Simulation summary

Calculations on Li₅Cu₂Ge₂ (No. 164) with r2SCAN meta-GGA yield a magnetization M of 0.00 Bohr magnetons per atom. With r2SCAN+DMFT at 600 K, paramagnetic, we obtain for monoclinic wolframite-type CuWO4 (P2/c) (double counting: following, kelvin: 600) a DMFT long-time local moment along one axis in the paramagnetic state, maximum over sites of 0.86 μ_B and a largest equal-time local moment along one axis in DMFT of 0.95 μ_B. Calculations on ZrBe₈Sn₇As₁₂P₄(012̄) surface (No. 1) with r2SCAN meta-GGA (remark: may be polar) yield a surface energy per unit area of 0.90 J/m2. Calculations on Au2SnTeS2 (Imm2) with r2SCAN+rVV10 yield a shear modulus μ of 13 GPa and an elastic modulus of 36 GPa. Calculations on CdZn4Se5 (I-4m2) with HSE06 hybrid DFT yield a theoretical minimum direct band gap of 2.17 eV. As measured, Cd0.2Zn0.8Se (alloy, zincblende, F-43m) has a band gap of 2.37 eV (film, 300 K, spectroscopic ellipsometry). Calculations on the (110) surface of NbMoC (Fdd2) with r2SCAN meta-GGA yield a surface energy per unit area of 2.85 J/m2. Calculations on BaPdBi(112̄2) surface (No. 187) with r2SCAN meta-GGA yield a workfunction of 2.79 eV. Calculations on Sc16Cu32Ga15As (Im-3m) with r2SCAN meta-GGA yield a D_calc of 6.97 g cm⁻³, a decomposition energy (negative if stable) of 48 meV atom⁻¹, a crystal binding energy relative to isolated atoms of 4.06 eV atom⁻¹ and a DOS at EF of 0.32 per eV per atom.